1. Sr2MgGe2O7 melilite: an estimate of Ce³⁺'s light (PBEsol ΔSCF and a learned potential's force constants) Ce(III) luminescence Stokes shift (est.) 0.30 eV, estimated spectral width of each of the two luminescence bands of trivalent cerium at room temperature 220 meV
2. LaYF6 (space group P-6): an estimate of Ce³⁺'s light (PBEsol ΔSCF and a learned potential's force constants) Ce(III) luminescence Stokes shift (est.) 0.31 eV, estimated spectral width of each of the two luminescence bands of trivalent cerium at room temperature 223 meV
3. hexagonal K3YSi2O7 (space group P63/mmc, No. 194): an estimate of Ce³⁺'s light (PBEsol ΔSCF and a learned potential's force constants) Ce(III) luminescence Stokes shift (est.) 0.22 eV, estimated spectral width of each of the two luminescence bands of trivalent cerium at room temperature 213 meV